Compound  Space group  Case  Method  Remark  Result  experiment
GaBNP (11-20)  R3m, No. 160  film 8.0 angstroms in thickness  PBE+D4  -  ionisation energy 5.17 eV  -
Pt2SSeTe2 (11-20)  P3m1, No. 156  film 5.8 angstroms in thickness  DFT (PBEsol)  -  surface energy γ 0.87 J/m^2  -
zirconium(IV) oxide  Ccce, No. 68  Nb_Zr, +2% (110) epitaxial strain, dopant fraction 1/8  DFT (PBEsol)  -  lattice parameter a 4.989 Å; cell parameter along the b axis 5.174 Å; length of lattice vector c 5.280 Å; mean dopant–neighbour distance over the 4 closest atoms 2.005 Å; change in cell volume per atom -0.404 %  -
LaCoCuSi2  I-4m2  Ni substituting for Co, 1 in 5  DFT-LDA  doubtful: it includes the strain energy of another functional's geometry  ΔE_sub -0.41 eV  -
ordered W0.5Mo0.5Te2  Pmn21, No. 31  ultrathin sheet, 1-layer slab  rev-vdW-DF2  -  workfunction 3.74 eV  -
NbTaLi2O6 (11-20)  R-3, No. 148  film 10.4 angstroms in thickness  HSE06@PBE  -  calculated band-gap energy 5.14 eV  -
Cu2TiHfGe2  I4mm, No. 107  -  PET-OMat-S (machine-learned potential)  -  stiffness matrix element C44 57.96 GPa  -
In4AlP5  R3m  -  DFT (PBEsol)  -  calculated band-gap energy 0.68 eV  Al0.2In0.8P (P63mc): band gap = 1.8 eV (nanostructure, 300 K, broad cathodoluminescence peak assigned to the shell)
cotunnite-type barium dichloride (010)  -  film 9.4 angstroms in thickness  DFT (PBE)  -  ionisation energy 6.86 eV  -
ordered AlP0.8As0.2 (11-20)  R3m, No. 160  film 7.8 angstroms in thickness  DFT (r2SCAN)  -  electron affinity (EA) 4.28 eV  -
Al11NiTi4  P4mm, No. 99  V_Al (q = 0) (site 7 of 7), supercell size: 32 atoms  DFT (r2SCAN)  -  DOS near EF (about ±0.4 eV) 0.488 states/eV per atom; spin polarization near EF -2.76 %; net spin magnetic moment per cell 2.18 μ_B; maximum site-projected spin moment 0.646 μ_B  -
gold (110)  Im-3m, No. 229  film 11.7 angstroms in thickness  DFT (PBE)  -  workfunction 5.20 eV  Au (fcc, Fm-3m): work function = 5.37 eV ((110) face)
WNb3 (110)  Fm-3m, No. 225  film 4.6 angstroms in thickness  DFT (PBE)  -  average nearest-neighbor distance 2.659 Å; slab thickness between the outermost nuclei 2.305 Å; shortest interatomic contact 2.628 Å  -
Al2LaBaSi2  P6/mmm, No. 191  Ba_La (q = 0), 36-atom cell, chemical potentials of the pure elements  SevenNet-0 (machine-learned potential)  -  defect formation energy 1.19 eV  -
Ga2CO  R3m  -  DFT (PBEsol)  without LO-TO splitting  top zone-centre optical mode 667 cm⁻¹  -
HfTiN2  P2/m  neutral N vacancy (site 1 of 4), 24-atom cell, from the pure elements  DFT (PBE)  -  defect formation energy 3.02 eV  -